Experimentally, Ga2Se2Te (I41md) has a volume of 28.26 Å³/atom (diffraction).
Q: What does WC give for Ga2Se2Te (No. 12)?
A: The average volume per atom is 23.6 A^3/atom.